Relaxed structures from a DFT study of Sr on Hf's site in HfSiO4 (I41/amd)

They can include metastable forms and reference structures, such as a clean host or a free molecule. Learned potentials proposed many of the starting structures, and made any amorphous part.

A periodic cell (Hf15O64Si16Sr, charge -2), relaxed in r2SCAN with forces of up to 0.21 eV/Å left:
96
Lattice="6.5812 -6.5812 5.9708 6.5812 6.5812 5.9708 -6.5812 -6.5812 5.9708" pbc="T T T"
O -1.23 -1.655 2.675
O 1.231 -1.647 2.676
Si 0 -1.648 3.733
Hf 3.292 1.649 3.729
O 3.272 -2.863 4.128
O 3.272 -0.428 4.127
O 0.003 -2.879 4.79
O -0.006 -0.416 4.788
Hf -0.001 -4.932 5.234
Si 3.202 -1.645 5.21
O -4.498 -4.944 5.626
O -2.072 -4.928 5.649
O 2.074 -4.929 5.647
O 4.498 -4.94 5.627
O 2.073 1.635 5.649
O 4.497 1.65 5.626
O 1.954 -1.645 6.237
O 4.306 -1.645 6.352
Si -3.297 -4.932 6.717
Si 3.296 -4.932 6.717
Sr 6.584 -1.652 6.715
Hf 0.001 -1.646 6.729
Si 3.295 1.639 6.717
Hf 6.582 4.935 6.705
O 0 -6.148 7.148
O 6.587 -3.924 7.083
O 0.003 -3.724 7.123
O 6.575 0.627 7.085
O 6.577 -6.277 7.199
O 6.585 2.979 7.193
O -3.297 -6.154 7.786
O 3.298 -6.154 7.785
O -3.291 -3.727 7.805
O 3.285 -3.73 7.808
O 3.289 0.438 7.808
O 3.298 2.862 7.787
Hf -3.296 -8.226 8.199
Hf 3.296 -8.227 8.201
Si 6.582 -5.028 8.224
Si 0 -4.927 8.216
Hf 3.318 -1.646 8.205
Si 6.581 1.734 8.224
O -1.228 -8.229 8.569
O 1.227 -8.225 8.57
O -1.222 -1.647 8.629
O 1.221 -1.647 8.629
O 5.272 -1.649 8.83
O 7.89 -1.646 8.831
O 5.364 -4.954 9.306
O 7.797 -4.959 9.309
O -1.233 -4.889 9.266
O 1.232 -4.893 9.267
O 5.363 1.667 9.306
O 7.799 1.662 9.306
Si -0.001 -8.228 9.649
Hf 3.288 -4.933 9.705
Si 0 -1.647 9.702
Hf 3.284 1.64 9.705
Hf 9.878 1.64 9.7
Si 6.581 -1.647 9.757
O 3.304 -9.445 10.1
O 3.319 -7.01 10.095
O 3.243 -2.879 10.14
O 9.917 -2.878 10.138
O 3.247 -0.414 10.138
O 9.918 -0.415 10.138
O 0.002 -9.537 10.575
O -0.004 -6.917 10.574
O 0 -2.868 10.776
O 6.582 -2.874 10.838
O -0.001 -0.427 10.777
O 6.58 -0.419 10.836
Hf 0.002 -11.491 11.2
Si 3.379 -8.226 11.179
Hf 0.001 -4.965 11.202
Hf 6.581 -4.943 11.206
Si 3.28 -1.645 11.19
Si 9.882 -1.647 11.189
O 2.083 -4.937 11.599
O 4.508 -4.942 11.62
O 4.627 -8.239 12.209
O 2.275 -8.208 12.321
O 2.077 -1.644 12.283
O 4.502 -1.646 12.256
O 8.661 -1.646 12.257
O 11.085 -1.647 12.283
Si 3.286 -4.941 12.689
Hf 6.581 -1.648 12.689
O 6.579 -6.151 13.093
O 6.582 -3.726 13.12
O 3.3 -6.142 13.781
O 3.279 -3.717 13.756
Hf 3.261 -8.226 14.173
Si 6.581 -4.948 14.186
O 5.35 -4.982 15.239
O 7.814 -4.985 15.236

A periodic cell (Hf15O64Si16Sr), relaxed in r2SCAN with forces of up to 0.21 eV/Å left:
96
Lattice="6.5812 -6.5812 5.9708 6.5812 6.5812 5.9708 -6.5812 -6.5812 5.9708" pbc="T T T"
O -1.195 -1.729 2.62
O 1.242 -1.673 2.728
Si -0.029 -1.673 3.74
Hf 3.288 1.624 3.754
O 3.285 -2.844 4.139
O 3.228 -0.423 4.141
O -0.14 -2.872 4.837
O -0.142 -0.45 4.808
Hf -0.011 -4.945 5.232
Si 3.118 -1.636 5.223
O -4.488 -4.939 5.628
O 2.064 -4.859 5.634
O 4.503 -4.904 5.628
O 4.516 1.617 5.637
O -2.072 -4.917 5.654
O 2.079 1.634 5.661
O 1.84 -1.672 6.204
O 4.212 -1.574 6.373
Si -3.293 -4.909 6.728
Si 3.287 -4.891 6.702
Hf -0.091 -1.66 6.703
Si 3.306 1.63 6.728
Hf 6.627 4.92 6.731
Sr 6.415 -1.745 6.785
O 6.595 0.585 7.044
O 0.054 -6.156 7.139
O 6.68 -3.963 7.092
O 6.563 -6.301 7.215
O -0.084 -3.723 7.17
O 6.609 2.93 7.153
O 3.281 -6.134 7.729
O -3.27 -6.127 7.811
O -3.335 -3.687 7.812
O 3.288 -3.697 7.813
O 3.262 0.441 7.834
O 3.334 2.862 7.78
Hf 3.37 -8.215 8.111
Hf -3.275 -8.209 8.246
Si 6.607 -5.052 8.242
Si 0.012 -4.955 8.229
Si 6.581 1.684 8.208
Hf 3.284 -1.618 8.257
O 1.302 -8.35 8.507
O -1.221 -1.641 8.636
O 1.204 -1.65 8.603
O -1.145 -8.097 8.707
O 7.885 -1.663 8.764
O 5.259 -1.652 8.872
O 7.805 -5.019 9.343
O 1.242 -4.899 9.286
O 5.383 -4.907 9.303
O 5.362 1.632 9.29
O 7.787 1.675 9.304
O -1.171 -5.051 9.353
Si 0.147 -8.414 9.614
Hf 3.32 -4.872 9.68
Si 0.02 -1.645 9.697
Hf 3.282 1.642 9.708
Hf 9.87 1.676 9.707
Si 6.597 -1.657 9.757
O 3.509 -6.953 9.935
O 3.258 -9.416 10.08
O 9.959 -2.872 10.148
O 9.929 -0.413 10.149
O 3.249 -2.848 10.168
O 3.247 -0.405 10.171
O -0.004 -9.609 10.618
O 0.691 -7.129 10.686
O 0.015 -2.863 10.774
O 6.628 -2.877 10.841
O 0.027 -0.456 10.793
O 6.626 -0.427 10.827
Si 3.281 -8.11 11.002
Hf 0.009 -11.571 11.226
Hf 0.045 -4.855 11.248
Hf 6.576 -4.949 11.214
Si 3.313 -1.627 11.234
Si 9.918 -1.642 11.203
O 1.753 -7.68 11.601
O 2.106 -4.893 11.592
O 4.514 -4.947 11.626
O 8.691 -1.645 12.238
O 4.174 -8.199 12.329
O 2.112 -1.639 12.333
O 4.538 -1.634 12.311
O 11.135 -1.646 12.262
Si 3.295 -4.933 12.701
Hf 6.621 -1.65 12.667
O 6.548 -6.176 13.085
O 6.55 -3.731 13.143
O 3.215 -6.16 13.774
O 3.325 -3.715 13.783
Si 6.566 -4.977 14.19
Hf 3.3 -8.207 14.324
O 5.338 -5.033 15.245
O 7.801 -5 15.241

A periodic cell (Hf15O64Si16Sr, charge -1, atomic moments summing to 0.9 μB), relaxed in r2SCAN with forces of up to 0.10 eV/Å left:
96
Lattice="6.5812 -6.5812 5.9708 6.5812 6.5812 5.9708 -6.5812 -6.5812 5.9708" pbc="T T T"
O -1.227 -1.647 2.668
O 1.226 -1.644 2.668
Si -0.001 -1.646 3.73
Hf 3.292 1.649 3.727
O 3.272 -2.861 4.12
O 3.275 -0.426 4.122
O 0.001 -2.871 4.795
O -0.001 -0.419 4.795
Hf 0 -4.93 5.239
Si 3.205 -1.644 5.195
O -4.502 -4.938 5.626
O -2.074 -4.924 5.646
O 2.076 -4.925 5.645
O 4.502 -4.937 5.626
O 2.075 1.636 5.645
O 4.502 1.65 5.625
O 1.969 -1.641 6.239
O 4.308 -1.647 6.346
Si -3.296 -4.928 6.716
Si 3.297 -4.928 6.715
Hf 0 -1.644 6.723
Sr 6.582 -1.645 6.715
Si 3.297 1.64 6.715
Hf 6.582 4.937 6.706
O 0 -6.147 7.146
O 6.583 -3.919 7.084
O 0.001 -3.716 7.124
O 6.576 0.628 7.084
O 6.581 -6.26 7.191
O 6.584 2.968 7.189
O -3.299 -6.151 7.785
O 3.3 -6.15 7.785
O -3.288 -3.721 7.804
O 3.286 -3.723 7.805
O 3.289 0.435 7.805
O 3.3 2.861 7.785
Hf -3.296 -8.225 8.189
Hf 3.295 -8.226 8.191
Si 6.582 -5.023 8.233
Si 0 -4.924 8.21
Hf 3.306 -1.643 8.22
Si 6.582 1.731 8.233
O -1.229 -8.225 8.568
O 1.229 -8.224 8.568
O -1.219 -1.645 8.626
O 1.219 -1.645 8.625
O 5.28 -1.647 8.823
O 7.883 -1.645 8.823
O 5.364 -4.955 9.308
O 7.798 -4.956 9.309
O -1.229 -4.892 9.268
O 1.229 -4.892 9.268
O 5.363 1.668 9.309
O 7.799 1.664 9.308
Si 0 -8.226 9.639
Hf 3.288 -4.931 9.701
Si 0 -1.644 9.702
Hf 3.286 1.643 9.703
Hf 9.875 1.643 9.699
Si 6.581 -1.645 9.766
O 3.308 -9.443 10.091
O 3.309 -7.007 10.091
O 3.248 -2.873 10.134
O 9.914 -2.873 10.133
O 3.251 -0.416 10.133
O 9.915 -0.416 10.133
O 0 -9.528 10.58
O -0.001 -6.923 10.58
O -0.001 -2.864 10.775
O 6.582 -2.874 10.836
O -0.001 -0.426 10.776
O 6.58 -0.416 10.836
Hf 0.002 -11.5 11.186
Si 3.376 -8.225 11.164
Hf 0.002 -4.951 11.187
Hf 6.58 -4.939 11.211
Si 3.28 -1.643 11.191
Si 9.882 -1.644 11.191
O 2.079 -4.934 11.597
O 4.506 -4.945 11.617
O 4.612 -8.225 12.21
O 2.272 -8.225 12.315
O 2.073 -1.644 12.278
O 4.503 -1.645 12.256
O 8.66 -1.644 12.255
O 11.09 -1.645 12.279
Si 3.285 -4.942 12.687
Hf 6.581 -1.645 12.688
O 6.581 -6.153 13.094
O 6.582 -3.724 13.117
O 3.295 -6.147 13.776
O 3.28 -3.719 13.755
Hf 3.275 -8.224 14.187
Si 6.581 -4.946 14.182
O 5.353 -4.977 15.24
O 7.81 -4.978 15.239

A periodic cell (Hf41O168Si42Sr, charge -2), relaxed in r2SCAN:
252
Lattice="-13.1625 0 5.9708 -6.5812 -13.1625 0 3.2906 3.2906 14.927" pbc="T T T"
O -4.286 -8.225 0.385
Si -3.291 -4.936 0.747
O -6.58 -10.523 1.109
O -6.58 -12.893 1.231
O -9.856 -12.74 1.82
O -3.272 -6.136 1.846
O -3.304 -3.714 1.822
Si -6.58 -11.634 2.248
Si -6.584 -4.819 2.247
Hf -3.291 -1.645 2.24
O -1.227 -1.703 2.668
O -5.354 -1.586 2.669
O -7.889 -8.228 2.86
O -5.261 -8.229 2.86
O -7.793 -11.559 3.34
O -11.946 -11.528 3.316
O -7.797 -4.89 3.339
O -5.37 -4.894 3.338
Hf -9.867 -11.512 3.732
Hf -9.871 -4.941 3.732
Hf -3.298 -4.942 3.736
Si -6.579 -1.618 3.734
Si -6.574 -8.228 3.783
O -9.871 -2.861 4.14
O -3.299 -2.864 4.15
O -3.281 -0.428 4.149
O -9.915 -9.462 4.178
O -9.915 -6.991 4.179
O -3.234 -6.992 4.18
O -13.102 -9.45 4.795
O -13.103 -7.002 4.796
O -6.579 -2.84 4.81
O -6.582 -0.414 4.828
O -0.005 -0.45 4.812
O -6.573 -9.454 4.869
O -6.575 -7.001 4.867
Hf -13.158 -11.506 5.228
Hf -6.58 -11.518 5.228
Si -9.862 -8.227 5.226
Hf -13.161 -4.95 5.221
Hf -6.585 -4.936 5.227
Si -9.872 -1.649 5.223
Si -3.291 -1.646 5.224
O -17.651 -11.535 5.62
O -15.225 -11.509 5.648
O -11.088 -11.533 5.643
O -8.652 -11.516 5.647
O -11.092 -4.919 5.644
O -8.659 -4.932 5.646
O -4.512 -4.934 5.646
O -2.074 -4.922 5.648
O -15.079 -8.23 6.232
O -11.06 -8.229 6.33
O -8.645 -8.229 6.308
O -4.492 -8.228 6.311
O -11.084 -1.67 6.305
O -8.655 -1.646 6.302
O -4.507 -1.64 6.305
O -2.077 -1.649 6.306
Si -16.451 -11.519 6.718
Si -9.871 -11.518 6.718
Hf -13.117 -8.233 6.726
Hf -6.572 -8.227 6.721
Si -9.875 -4.935 6.721
Si -3.295 -4.934 6.719
Hf -13.165 -1.69 6.707
Hf -6.584 -1.641 6.714
O -13.14 -10.308 7.135
O -13.145 -6.167 7.136
O -6.592 -6.15 7.147
O -13.168 -3.746 7.126
O -6.594 -3.713 7.126
O -6.583 0.424 7.14
O 0.001 0.424 7.13
O -6.579 -10.305 7.151
O -16.435 -10.32 7.818
O -9.87 -10.304 7.802
O -9.875 -6.152 7.799
O -3.295 -6.152 7.796
O -9.87 -3.722 7.804
O -3.3 -3.716 7.796
O -9.878 0.418 7.789
O -3.29 0.428 7.796
Si -13.159 -11.522 8.215
Hf -16.471 -8.227 8.208
Hf -9.862 -8.227 8.21
Hf -3.287 -8.228 8.21
Si -13.164 -4.953 8.211
Si -6.594 -4.927 8.209
Hf -9.879 -1.648 8.21
Hf -3.294 -1.644 8.213
Si 0.002 1.636 8.215
O -14.368 -8.234 8.618
O -11.93 -8.234 8.647
O -7.795 -8.227 8.624
O -5.362 -8.232 8.625
O -11.937 -1.703 8.643
O -7.803 -1.648 8.619
O -5.369 -1.641 8.62
O -1.218 -1.642 8.62
O -18.528 -11.563 9.31
O -14.374 -11.524 9.294
O -11.942 -11.519 9.293
O -14.377 -4.936 9.294
O -11.948 -4.944 9.288
O -7.806 -4.927 9.293
O -5.373 -4.924 9.273
O -1.216 1.631 9.291
O 1.219 1.638 9.292
Hf -16.455 -11.511 9.705
Si -13.166 -8.234 9.704
Si -6.579 -8.231 9.702
Hf -9.877 -4.937 9.706
Hf -3.301 -4.936 9.701
Si -13.165 -1.671 9.705
Si -6.587 -1.642 9.698
Si -0.001 -1.642 9.699
Hf -3.288 1.644 9.703
O -9.86 -9.445 10.118
O -9.866 -7.011 10.117
O -3.292 -7.02 10.109
O -9.867 -2.864 10.123
O -3.294 -2.85 10.109
O -9.867 -0.431 10.111
O -3.293 -0.422 10.098
O -16.396 -9.463 10.152
O -6.596 -9.451 10.774
O -13.165 -9.448 10.786
O -13.167 -7.016 10.784
O -6.582 -7.011 10.773
O -13.164 -2.876 10.796
O -6.588 -2.857 10.774
O -6.596 -0.424 10.774
O 0.015 -0.425 10.775
Si -16.436 -8.227 11.201
Si -9.869 -8.227 11.195
Si -3.29 -8.239 11.19
Hf -13.173 -4.943 11.195
Hf -6.584 -4.934 11.19
Si -9.871 -1.642 11.195
Si -3.293 -1.632 11.191
Hf -6.582 1.643 11.197
Hf 0.002 1.644 11.197
O -17.667 -11.525 11.615
O -15.232 -11.535 11.615
O -11.105 -4.937 11.592
O -8.678 -4.935 11.609
O -4.521 -4.935 11.553
O -2.071 -4.934 11.552
O -4.507 1.646 11.607
O -2.075 1.643 11.606
O 2.077 1.649 11.607
O -4.526 -8.283 12.239
O -4.527 -1.589 12.241
O -2.058 -1.59 12.241
O -15.227 -8.227 12.295
O -11.092 -8.231 12.264
O -8.656 -8.221 12.276
O -11.092 -1.634 12.268
O -8.659 -1.639 12.278
Si -3.295 -4.935 12.639
Hf -13.162 -8.229 12.688
Hf -6.574 -8.224 12.684
Si -9.9 -4.933 12.684
Hf -13.164 -1.648 12.685
Hf -6.577 -1.647 12.685
Hf -0.007 -1.649 12.686
Si -9.869 1.64 12.689
Si -3.291 1.645 12.688
O -13.163 -10.3 13.101
O -6.59 -10.304 13.096
O -13.164 -6.154 13.098
O -6.623 -6.149 13.077
O -13.161 -3.72 13.101
O -6.623 -3.72 13.077
O -6.588 0.433 13.099
O 0.008 0.432 13.095
O -3.293 -6.251 13.559
O -3.294 -3.62 13.56
O -9.873 -10.283 13.75
O -9.933 -6.157 13.748
O -9.934 -3.705 13.746
O -16.449 -10.305 13.764
O -9.873 0.426 13.771
O -3.29 0.44 13.772
Hf -9.872 -8.21 14.177
Hf -3.29 -8.207 14.182
Si -13.177 -4.937 14.175
Si -6.696 -4.934 14.168
Hf -3.292 -1.664 14.184
Hf -9.876 -1.649 14.181
Si -6.583 1.647 14.181
Si 0 1.645 14.179
O -14.376 -8.231 14.597
O -11.948 -8.227 14.587
O -7.806 -8.216 14.6
O -5.383 -8.244 14.572
O -7.809 -1.651 14.601
O -11.95 -1.641 14.587
O -5.385 -1.626 14.573
O -1.2 -1.627 14.575
O -14.397 -4.936 15.237
O -7.957 -4.931 15.178
O -11.974 -4.936 15.267
O -5.582 -4.934 15.305
O -7.8 1.645 15.257
O 1.214 1.625 15.257
O -5.368 1.663 15.258
O -1.215 1.665 15.256
Si -13.159 -8.228 15.673
Si -6.58 -8.226 15.673
Hf -9.912 -4.928 15.683
Sr -3.288 -4.937 15.674
Si -6.583 -1.642 15.672
Hf -9.87 1.647 15.673
Hf -3.289 1.69 15.664
O -3.294 -2.642 16.037
O -16.45 -9.449 16.068
O -9.877 -9.415 16.079
O -9.891 -6.999 16.089
O -9.894 -2.85 16.085
O -9.877 -0.422 16.088
O -3.291 -0.27 16.157
O -13.148 -9.445 16.749
O -13.16 -7.01 16.745
O -13.166 -2.86 16.743
O -6.573 -0.416 16.743
O -6.596 -7.025 16.769
O -6.597 -2.842 16.77
Si -9.874 -8.211 17.17
Hf -13.173 -4.936 17.167
Hf -6.553 -4.935 17.159
Si -9.877 -1.638 17.167
Hf -6.574 1.649 17.168
O -11.082 -4.931 17.595
O -8.646 -4.931 17.557
O -8.653 1.647 17.577
O -4.513 1.703 17.596
O -15.219 -8.28 18.212
O -11.09 -1.645 18.247
O -8.656 -1.63 18.24
O -11.087 -8.221 18.251
Hf -13.169 -8.224 18.659
Si -9.841 -4.935 18.654
Si -9.869 1.649 18.659
O -13.127 -6.151 19.053
O -13.126 -3.721 19.053
O -6.581 2.861 19.076
O -9.871 0.416 19.722
O -9.87 2.853 19.744
Si -13.048 -4.936 20.142
O -11.938 -1.655 20.572

A periodic cell (Hf41O168Si42Sr), relaxed in r2SCAN with forces of up to 0.12 eV/Å left:
252
Lattice="-13.1625 0 5.9708 -6.5812 -13.1625 0 3.2906 3.2906 14.927" pbc="T T T"
Si -3.291 -4.945 0.742
O -6.533 -10.568 1.113
O -0.022 0.242 1.22
O -9.879 -12.733 1.819
O -3.354 -6.164 1.833
O -3.293 -3.729 1.824
Si -6.587 -4.853 2.221
Hf -3.292 -1.643 2.231
Si -6.585 -11.673 2.256
O -1.232 -1.713 2.654
O -5.364 -1.606 2.658
O -5.277 -8.222 2.805
O -7.912 -8.226 2.896
O -7.804 -11.563 3.334
O -11.965 -11.496 3.323
O -7.801 -4.916 3.31
O -5.379 -4.903 3.319
Hf -9.881 -11.512 3.733
Hf -9.876 -4.94 3.725
Hf -3.312 -4.918 3.73
Si -6.584 -1.631 3.732
Si -6.575 -8.224 3.789
O -9.872 -2.864 4.138
O -3.312 -2.861 4.14
O -3.297 -0.426 4.136
O -9.947 -9.461 4.181
O -9.944 -6.993 4.18
O -3.231 -7.003 4.196
O -13.229 -9.435 4.827
O -13.238 -7.031 4.81
O -6.588 -2.85 4.811
O -0.014 -0.454 4.797
O -6.593 -0.421 4.818
O -6.553 -9.451 4.863
O -6.557 -7.002 4.87
Hf -13.181 -11.527 5.224
Hf -6.593 -11.521 5.227
Si -9.903 -8.227 5.231
Hf -13.171 -4.952 5.207
Hf -6.59 -4.933 5.226
Si -9.872 -1.649 5.219
Si -3.302 -1.64 5.215
O -17.659 -11.542 5.603
O -15.245 -11.48 5.648
O -11.112 -11.525 5.648
O -8.672 -11.515 5.64
O -11.103 -4.935 5.641
O -8.661 -4.936 5.634
O -4.513 -4.937 5.628
O -2.079 -4.923 5.632
O -15.559 -8.2 6.346
O -11.128 -8.228 6.313
O -8.683 -8.227 6.31
O -4.499 -8.229 6.328
O -11.086 -1.668 6.299
O -8.658 -1.642 6.304
O -4.515 -1.636 6.298
O -2.085 -1.647 6.29
Si -16.474 -11.49 6.716
Si -9.888 -11.517 6.716
Hf -13.169 -8.241 6.699
Hf -6.586 -8.223 6.732
Si -9.879 -4.937 6.711
Si -3.298 -4.935 6.704
Hf -13.167 -1.723 6.701
Hf -6.585 -1.645 6.716
O -13.19 -10.295 7.132
O -6.597 -10.296 7.144
O -13.188 -6.197 7.122
O -13.175 -3.773 7.112
O -6.576 -3.716 7.138
O -6.593 0.431 7.13
O -0.005 0.438 7.111
O -6.578 -6.146 7.155
O -16.539 -10.263 7.796
O -9.885 -10.301 7.797
O -9.878 -6.154 7.79
O -3.303 -6.149 7.791
O -9.867 -3.723 7.794
O -3.31 -3.717 7.783
O -3.302 0.432 7.8
O -9.882 0.45 7.792
Si -13.179 -11.518 8.21
Hf -9.873 -8.227 8.21
Hf -3.294 -8.235 8.223
Si -13.179 -4.977 8.198
Si -6.577 -4.928 8.225
Hf -9.878 -1.644 8.2
Hf -3.295 -1.639 8.196
Si -0.008 1.644 8.205
Hf -16.432 -8.214 8.363
O -14.367 -8.241 8.598
O -11.951 -8.243 8.61
O -7.805 -8.213 8.626
O -5.371 -8.229 8.624
O -11.94 -1.706 8.626
O -7.797 -1.639 8.624
O -5.365 -1.649 8.617
O -1.226 -1.601 8.583
O -18.539 -11.597 9.319
O -14.397 -11.52 9.284
O -11.959 -11.514 9.285
O -14.397 -4.963 9.273
O -11.958 -4.962 9.265
O -7.795 -4.926 9.302
O -5.362 -4.926 9.318
O -1.225 1.635 9.285
O 1.211 1.647 9.281
Hf -16.473 -11.533 9.71
Si -13.155 -8.243 9.695
Si -6.585 -8.215 9.703
Hf -9.876 -4.935 9.69
Hf -3.283 -4.933 9.659
Si -13.169 -1.676 9.688
Si -6.577 -1.645 9.699
Si -0.007 -1.611 9.654
Hf -3.3 1.643 9.697
O -9.871 -9.444 10.108
O -9.876 -7.012 10.102
O -3.333 -7.017 10.127
O -9.859 -2.865 10.106
O -3.25 -2.865 10.1
O -9.865 -0.434 10.099
O -3.328 -0.434 10.125
O -16.39 -9.45 10.167
O -13.174 -9.455 10.774
O -6.605 -9.438 10.771
O -13.172 -7.024 10.762
O -6.563 -6.998 10.782
O -13.169 -2.883 10.77
O -6.57 -2.859 10.781
O -6.554 -0.435 10.786
O 0.008 -0.41 10.755
Si -3.304 -8.259 11.189
Si -16.436 -8.228 11.242
Si -9.871 -8.225 11.185
Hf -13.17 -4.945 11.163
Hf -6.585 -4.925 11.213
Si -3.275 -1.66 11.194
Si -9.867 -1.648 11.182
Hf -6.588 1.639 11.193
Hf 0 1.665 11.184
O -2.01 -5.062 11.469
O -17.669 -11.519 11.607
O -15.235 -11.542 11.608
O -11.1 -4.933 11.564
O -8.666 -4.94 11.602
O 2.074 1.639 11.591
O -4.511 1.659 11.603
O -2.077 1.658 11.599
O -4.448 -4.817 11.68
O -4.53 -8.311 12.249
O -11.09 -1.633 12.248
O -15.225 -8.226 12.311
O -11.094 -8.234 12.252
O -8.656 -8.213 12.265
O -4.459 -1.744 12.321
O -8.652 -1.638 12.265
O -2.048 -1.595 12.254
Si -3.155 -5.128 12.593
Hf 0.02 -1.594 12.635
Hf -13.156 -8.236 12.684
Hf -6.578 -8.221 12.689
Si -9.902 -4.929 12.663
Hf -6.579 -1.651 12.69
Hf -13.166 -1.639 12.653
Si -9.872 1.639 12.684
Si -3.291 1.684 12.674
O -13.169 -10.309 13.09
O -6.594 -10.29 13.094
O -13.16 -6.157 13.056
O -6.606 -6.141 13.082
O -13.16 -3.71 13.06
O -6.654 -3.718 13.079
O -6.568 0.423 13.099
O 0.01 0.453 13.079
O -3.288 -6.327 13.598
O -9.942 -6.154 13.728
O -2.594 -3.842 13.656
O -9.93 -3.704 13.727
O -16.451 -10.305 13.757
O -9.871 -10.267 13.753
O -9.874 0.425 13.762
O -3.293 0.474 13.764
Si -13.176 -4.933 14.114
Hf -3.296 -8.302 14.199
Hf -9.875 -8.197 14.168
Si -6.72 -4.929 14.169
Hf -9.878 -1.649 14.163
Hf -3.256 -1.519 14.217
Si -6.58 1.643 14.176
Si -0.004 1.657 14.173
O -14.381 -8.228 14.599
O -11.951 -8.24 14.57
O -7.809 -8.203 14.595
O -5.382 -8.244 14.585
O -1.532 -4.387 14.564
O -7.798 -1.656 14.585
O -11.952 -1.612 14.552
O -5.365 -1.642 14.582
O -1.185 -1.586 14.554
O -7.972 -4.956 15.18
O -14.391 -4.934 15.176
O -11.971 -4.936 15.206
O -5.614 -4.871 15.31
O -7.797 1.642 15.251
O 1.208 1.623 15.252
O -5.363 1.663 15.252
O -1.222 1.661 15.25
Si -13.156 -8.239 15.663
Si -6.589 -8.218 15.674
Hf -9.916 -4.933 15.656
Si -6.581 -1.649 15.669
Hf -9.871 1.636 15.657
Hf -3.293 1.718 15.675
Sr -3.422 -5.031 15.751
O -3.278 -2.662 15.979
O -16.457 -9.456 16.058
O -9.876 -9.41 16.086
O -9.898 -6.999 16.073
O -9.901 -2.859 16.071
O -9.859 -0.43 16.07
O -3.287 -0.299 16.108
O -13.15 -9.451 16.745
O -13.139 -7.016 16.725
O -13.188 -2.846 16.661
O -6.576 -0.421 16.738
O -6.595 -7.013 16.768
O -6.616 -2.843 16.774
Hf -13.124 -4.929 17.041
Si -9.868 -1.643 17.148
Si -9.886 -8.199 17.168
Hf -6.596 -4.926 17.189
Hf -6.578 1.642 17.161
O -11.086 -4.981 17.535
O -8.668 -4.933 17.594
O -8.655 1.63 17.566
O -4.511 1.681 17.583
O -15.226 -8.297 18.203
O -11.1 -8.219 18.25
O -8.663 -1.662 18.24
O -11.085 -1.616 18.222
Hf -13.177 -8.234 18.647
Si -9.896 -4.949 18.643
Si -9.873 1.617 18.641
O -12.955 -3.666 18.871
O -13.197 -6.126 19.017
O -6.578 2.859 19.068
O -9.877 0.392 19.713
O -9.871 2.812 19.736
Si -13.164 -4.823 19.948
O -11.941 -1.673 20.564

A periodic cell (Hf15O64Si16Sr), relaxed in HSE06 with forces of up to 0.16 eV/Å left:
96
Lattice="6.5812 -6.5812 5.9708 6.5812 6.5812 5.9708 -6.5812 -6.5812 5.9708" pbc="T T T"
O -1.188 -1.728 2.622
O 1.237 -1.673 2.727
Si -0.026 -1.673 3.74
Hf 3.29 1.626 3.753
O 3.283 -2.839 4.139
O 3.229 -0.428 4.142
O -0.139 -2.867 4.835
O -0.142 -0.456 4.807
Hf -0.01 -4.946 5.236
Si 3.121 -1.636 5.223
O -4.485 -4.935 5.632
O 2.069 -4.859 5.635
O 4.498 -4.902 5.631
O 4.514 1.615 5.64
O -2.078 -4.913 5.657
O 2.086 1.635 5.662
O 1.847 -1.67 6.204
O 4.215 -1.575 6.366
Si -3.294 -4.907 6.729
Si 3.287 -4.888 6.703
Hf -0.093 -1.661 6.706
Si 3.307 1.63 6.728
Hf 6.628 4.919 6.728
Sr 6.414 -1.743 6.786
O 6.596 0.584 7.049
O 0.053 -6.153 7.142
O 6.678 -3.96 7.1
O 6.563 -6.291 7.213
O -0.082 -3.729 7.171
O 6.606 2.92 7.152
O 3.282 -6.125 7.729
O -3.269 -6.121 7.808
O -3.337 -3.691 7.811
O 3.287 -3.698 7.81
O 3.262 0.444 7.83
O 3.337 2.856 7.778
Hf 3.369 -8.214 8.113
Hf -3.271 -8.208 8.246
Si 0.011 -4.955 8.228
Si 6.606 -5.049 8.243
Si 6.581 1.68 8.209
Hf 3.281 -1.617 8.258
O 1.299 -8.358 8.511
O 1.198 -1.653 8.606
O -1.218 -1.643 8.637
O -1.137 -8.098 8.711
O 7.879 -1.661 8.766
O 5.263 -1.652 8.873
O -1.169 -5.05 9.348
O 7.801 -5.021 9.342
O 1.236 -4.902 9.284
O 5.388 -4.909 9.304
O 5.367 1.631 9.289
O 7.782 1.675 9.303
Si 0.149 -8.418 9.616
Hf 3.318 -4.872 9.679
Si 0.018 -1.646 9.697
Hf 3.281 1.645 9.707
Hf 9.87 1.676 9.707
Si 6.596 -1.657 9.754
O 3.507 -6.956 9.939
O 3.259 -9.409 10.08
O 9.959 -2.868 10.152
O 3.25 -2.842 10.172
O 3.249 -0.408 10.173
O 9.93 -0.415 10.152
O -0.007 -9.604 10.622
O 0.713 -7.148 10.69
O 0.015 -2.861 10.772
O 6.627 -2.871 10.839
O 0.029 -0.46 10.789
O 6.624 -0.434 10.825
Si 3.273 -8.109 11.002
Hf 0.008 -11.57 11.222
Hf 0.043 -4.856 11.242
Hf 6.577 -4.949 11.218
Si 3.313 -1.625 11.235
Si 9.92 -1.64 11.203
O 1.735 -7.69 11.569
O 2.109 -4.894 11.597
O 4.508 -4.949 11.629
O 8.699 -1.643 12.238
O 4.161 -8.198 12.326
O 2.116 -1.637 12.331
O 4.533 -1.632 12.31
O 11.132 -1.644 12.26
Si 3.296 -4.933 12.701
Hf 6.62 -1.651 12.673
O 6.55 -6.174 13.088
O 6.549 -3.737 13.142
O 3.214 -6.154 13.773
O 3.325 -3.718 13.78
Si 6.566 -4.977 14.189
Hf 3.3 -8.206 14.326
O 5.344 -5.031 15.242
O 7.797 -4.998 15.238
